Simulation summary

Cd2 Hg1 Mg1 Te6 Zn2 [Cm, No. 8] was studied in PET-OMat-S+D3(BJ) (machine-learned potential), where its atomic volume equals 32 A^3/atom. Pd8SbSe2 [C2/m] was studied in PET-OMAD-S (machine-learned potential), where its atomic volume equals 16 A^3/atom. Within DFT-PBEsol, ordered Zn$_{0.5}$Hg$_{0.5}$S$_{0.25}$Te$_{0.75}$ [Cm, No. 8] is found to have an atomic volume of 29 A^3/atom. Hf5 In1 Ru4 [P4/mmm, No. 123] was studied in PET-OMat-S (machine-learned potential), where its atomic volume equals 18 A^3/atom. Ag2SnTiS4 [Pmn21] was studied in DFT-HSE06, where its atomic volume equals 24 A^3/atom. Cu2 Ge1 Se4 Zn1 [C2, No. 5] was studied in DFT-PBEsol, where its atomic volume equals 21 A^3/atom. Experiment gives Cu2 Ge1 Se4 Zn1 (I-42m) a volume of 21.73 Å³/atom (diffraction). Within EAM (force field), Ag2 Al1 [Cm, No. 8] is found to have an atomic volume of 17 A^3/atom. Within PET-OMat-S (machine-learned potential), Co1 Cs2 F1 S1 Se1 [P3m1, No. 156] is found to have an atomic volume of 24 A^3/atom. Ge1 Sc1 Ti1 [P4/nmm, No. 129] was studied in DFT-r2SCAN, where its atomic volume equals 19 A^3/atom. Within DFT-r2SCAN, ordered Mo$_{0.5}$W$_{0.5}$O$_{3}$ [P4mm, No. 99] is found to have an atomic volume of 14 A^3/atom. Within MACE-MPA-0 (machine-learned potential), Al1 Si1 Ta4 [I422, No. 97] is found to have an atomic volume of 17 A^3/atom. Within OFR2, SrCaIr3Rh [R3m] is found to have an atomic volume of 18 A^3/atom. Within DFT-r2SCAN, Al1 Ga1 Mg1 O4 [Cm, No. 8] is found to have an atomic volume of 10 A^3/atom. Pd3Ag2Hg2 [C2/c] was studied in DFT-r2SCAN, where its atomic volume equals 17 A^3/atom. Within DFT-r2SCAN, Al1 Ir3 Rh3 Ti1 [Fmmm, No. 69] is found to have an atomic volume of 14 A^3/atom. Within DFT-PBEsol, Cu2 Hf1 S2 Se1 [C2/m, No. 12] is found to have an atomic volume of 19 A^3/atom.